Calculated properties

We ran PET-OMat-S (machine-learned potential) on Al2Ga2PSb3 in Cm, monoclinic and found that its shear modulus (Hill average) is 31.11 GPa, its Young's modulus (Hill average) is 77.71 GPa, its Poisson's ratio (Hill average) is 0.249, its Vickers hardness (empirical estimate) is 4.697 GPa, its longitudinal speed of sound in a polycrystal is 4.577 km/s and its transverse speed of sound in a polycrystal is 2.646 km/s.

Experiment gives CaO (Fm-3m) a volume of 13.97 Å³/atom (293 K, diffraction). We ran SevenNet-0 (machine-learned potential) on CaO in P42/mnm, tetragonal and found that its volume is 18.9 Å³/atom.

We ran PET-OMAD-S (machine-learned potential) on CdSiPAs in I212121, orthorhombic and found that its shear modulus (Hill average) is 33.54 GPa, its Young's modulus (Hill average) is 87.15 GPa, its Poisson's ratio (Hill average) is 0.299, its longitudinal speed of sound in a polycrystal is 5.047 km/s, its transverse speed of sound in a polycrystal is 2.701 km/s and its elastic Debye temperature is 319.3 K.

When InPd6Sb in P-6m2, hexagonal is calculated with PET-OMat-S (machine-learned potential), the shear modulus (Hill average) is 41.47 GPa, the Young's modulus (Hill average) is 113.6 GPa, the elastic constant C11 is 211.0 GPa, the elastic constant C12 is 113.9 GPa, the elastic constant C13 is 106.1 GPa and the elastic constant C33 is 233.7 GPa.

We ran PBEsol on ZrInNaF6 in P312, trigonal (lattice parameters set to NaInTiF6 values) and found that its static permittivity is 9.7.

We ran optB88-vdW on Rb2Cd2SSe2 in C2/m and found that its mean electron mass is 0.21 m_e.

When InSH in P-6m2, hexagonal is calculated with rSCAN, the density of states within about 0.2 eV of the Fermi level is 0.264 states/eV per atom and the mean Fermi velocity is 5.261 10⁵ m/s.

When AlGaB2AsP3 in Pm, monoclinic is calculated with PET-OMat-S (machine-learned potential), the volume is 16.7 Å³/atom.

When Al6Ge5 in R-3c, rhombohedral is calculated with r2SCAN (remark: without LO-TO splitting), the top optical phonon is 345 cm-1.

When Cd6SeTe5 in R3, rhombohedral is calculated with Stillinger-Weber (force field), the bulk modulus is 44 GPa.

We ran PBEsol on CaMgZnWO6 in R3 and found that its bulk modulus is 138 GPa.

When Rb2InBiBr4Cl2 in P1 is calculated with PET-MAD-S 1.6 (machine-learned potential), the energy of formation is -1.49 eV/atom.